Calculations on double perovskite Cs₂TlAgBr₆ with vdW-DF2 yield an a-axis length of 11.555 angstrom. Measurements on it find a = 11.08 Å. Calculations on ThOTe (P4/nmm) with RPBE (remark: it relaxed far from the starting structure) yield an atomic volume of 31.5 Å³/atom. Experiment gives ThOTe (P4/nmm) a volume of 21.47 Å³/atom (diffraction). Calculations on orthorhombic LiInS₂ with r2SCAN yield an E_coh of 3.60 eV atom⁻¹. With r2SCAN, we obtain for ilmenite MgTiO₃ an elastic tensor component C33 of 283 GPa, an elastic tensor component C44 of 85.7 GPa and an elastic tensor component C66 of 99.8 GPa. With revPBE, we obtain for ErPdBi intermetallic (F4̄3m) a B0 of 76 GPa. With revPBE, we obtain for Ag5IO6 (R-3c) a formation energy per atom of -0.03 eV atom⁻¹. Calculations on zinc blende InP (geometry from r2SCAN plus rVV10 nonlocal correlation) with HISS yield a calculated minimum direct band gap of 1.80 eV. Measurements on InP (F-43m) find a band gap of 1.34 eV (298 K). With HSE06, corrected for spin-orbit coupling, we obtain for the thallium gallium telluride TlGaTe₂ (I4/mcm) a calculated band gap Eg of 0.81 eV. In the lab, it shows a band gap of 0.84 eV (thermal gap from electrical transport). With B3LYP, we obtain for the barium thulium zinc oxide BaTm₂ZnO₅ (Pnma) (remark: 4f levels left out) a calculated band gap Eg of 5.11 eV. With r2SCAN+U with independent particles and HSE06's gap, where absorption reaches 1 per μm, we obtain for the nickel niobium oxide NiNb₂O₆ (Pbcn) (cell and ions relaxed in r2SCAN+U) (remark: by direct transitions alone, 0.39 eV above the indirect gap) a calculated optical gap of 4.54 eV. In experiments on NiNb2O6 (Pbcn), the band gap is 2.2 eV (columbite-type orthorhombic). With r2SCAN, we obtain for monoclinic GaTe (remark: of the electrons alone, at long wavelengths) a refractive index (RI) of 2.80 and a birefringence Δn of 0.530. Calculations on cubic perovskite CsCaCl₃ (geometry from r2SCAN plus rVV10 nonlocal correlation) with an optimally tuned hybrid with spin-orbit coupling yield a calculated minimum direct band gap of 9.21 eV. With r2SCAN, we obtain for alpha-Li₃BO₃ an E_coh of 5.20 eV atom⁻¹. With PBEsol, we obtain for galena (PbS) an a-axis length of 5.900 angstrom. Experiment gives it a = 5.936 Å (halite, 298 K). Calculations on sphalerite ZnTe with PBE0 yield a Debye temperature TD of 228 K. Measurements on it find a Debye temperature of 225 K (cubic, single crystal). Calculations on KAg₂SbS₃ (P1̄) with r2SCAN yield an atomic volume of 25.1 Å³/atom. Experimentally, it has a volume of 24.70 Å³/atom (293 K, diffraction).